TaW₄N₅ (P-6m2) by PET-OMat-S (machine-learned potential) → shear modulus (Hill average) 134.8 GPa, Young's modulus (Hill average) 358.8 GPa, elastic constant C11 595.9 GPa, elastic constant C12 202.7 GPa, elastic constant C13 261.6 GPa, elastic constant C33 535.4 GPa
Li2MgSn (P63/mmc), on the lattice of Li2MgPb by PET-MAD-S 1.6 (machine-learned potential) → shear modulus (Hill average) 19.91 GPa, Young's modulus (Hill average) 47.78 GPa, elastic constant C11 76.58 GPa, elastic constant C12 26.00 GPa, elastic constant C13 -0.39 GPa, elastic constant C33 49.42 GPa
HfNbC2 (P4/mmm) by PET-OMat-S (machine-learned potential) → shear modulus (Hill average) 178.0 GPa, Young's modulus (Hill average) 434.2 GPa, elastic constant C11 488.5 GPa, elastic constant C12 169.7 GPa, elastic constant C13 112.0 GPa, elastic constant C33 555.4 GPa
rock salt lead telluride by PBEsol → shear modulus (Hill average) 27.23 GPa, Young's modulus (Hill average) 67.94 GPa, Poisson's ratio (Hill average) 0.247, longitudinal speed of sound in a polycrystal 3.124 km/s, transverse speed of sound in a polycrystal 1.810 km/s [lab value: shear modulus 23.1 GPa, Young's modulus 54.1 GPa (300 K, from measured sound speeds, ultrasonic pulse-echo), Poisson's ratio 0.26, longitudinal speed of sound 2910 m/s, or 2.91 km/s (300 K, ultrasonic pulse-echo), transverse speed of sound 1559 m/s]